Simulation summary

Bi3 Pt1 Sr5 in P63/mcm, No. 193, compare: mixture
functional: RPBE against the same mixture relaxed again
energy in RPBE above the mixture of its competing phases: 27 meV per atom

B4 Co3 Fe1 in Pm, No. 6
functional: r2SCAN
volume: 8 Å³ per atom

AcRh2Si2 in P21/c
functional: r2SCAN
formation energy: -1.1 eV per atom

Ba6 Cu3 Ge4 Li7 Mg1 S24 Si2 in P2, No. 3
functional: r2SCAN
net magnetic moment: 0.0 μB per atom

Ba6 Ga12 O25 in C2, No. 5
functional: HSE06
theoretical band gap: 4.8 eV

PtS in P42/mmc
functional: r²SCAN+rVV10
density: 10.22 g/cm³
energy above competing phases: -104 meV/atom
cohesive energy: 5.08 eV/atom
measured: density 10.04 g/cm³ (298 K), cohesive energy 921 kJ/mol (heats of formation)

LaSiO2N in C2/c
functional: HSE06
theoretical least direct gap: 5.34 eV

gamma′-Fe3PtN, (2 1 1) slab
functional: r2SCAN
surface energy: 2.0 J/m²

Nb13 O33 Tl1 in Pmmm, No. 47
functional: r2SCAN
formation energy: -2.8 eV per atom

Al1 As1 Ge1 O6 in P42nm, No. 102, pH: 7
functional: a Pourbaix diagram (r²SCAN, with tabulated energies of ions and oxides)
driving force to decompose in water at pH 7 and 1.23 V: 0.06 eV per atom
share of its atoms other than O and H that dissolve or leave as gas at pH 7 and 1.23 V: 33 %
volume of the solids with oxygen that it turns into at pH 7 and 1.23 V, over its own: 1.3

B1 Be2 F2 K1 O3 in R32, No. 155, (0001) slab
functional: r2SCAN
surface energy: 0.4 J/m²

H2 S3 Si2 in P-421c, No. 114
functional: HSE06+D3
theoretical least direct gap: 4.20 eV
density: 2.09 g/cm³
energy above competing phases: -12 meV/atom

Na1 Se2 Si1 in P2/m, No. 10, (0 0 1) slab
functional: r²SCAN+rVV10
surface energy: 0.3 J/m²

O6 Te1 W1 in R-3, No. 148
functional: r2SCAN
formation energy: -1.6 eV per atom

TiO2-OI in Pbca, No. 61, (2 1 1) slab
functional: r2SCAN
surface energy: 1.0 J/m²
measured: TiO2 (brookite, Pbca): mean surface energy 1 J/m² (calorimetry)

Ir1 V7 in I4/mmm, No. 139, (1 0 3) slab
functional: r2SCAN
surface energy: 3.1 J/m²

K2Nb3S6 in P63/mcm
functional: r2SCAN
bulk modulus: 62 GPa

N10 Si2 Ta2 Ti5 in P-3m1, No. 164, (0001) slab
functional: PBEsol
work function: 5.4 eV

Mn8 O40 Si15 Ti1 in P-1, No. 2
functional: r²SCAN+U
bulk modulus: 140 GPa

Ga2Te5 in I4/m
functional: HSE06
theoretical least direct gap: 1.56 eV
measured: Ga2Te5 (I4/m): smallest direct gap 1.36 eV (film, optical absorption corrected for scattering)

Si2O3Cl2 in R-3
functional: r²SCAN+rVV10
volume: 21 Å³ per atom

N1 Sc5 Se5 in C2/m, No. 12
functional: PBEsol
bulk modulus: 81 GPa

Na1 O4 Sb1 Sr1 in P21/c, No. 14, (0 1 1) slab
functional: r2SCAN
ionization potential: 3.7 eV

Al1 Pd4 in I4/m, No. 87, (1 1 0) slab
functional: r2SCAN
surface energy: 1.7 J/m²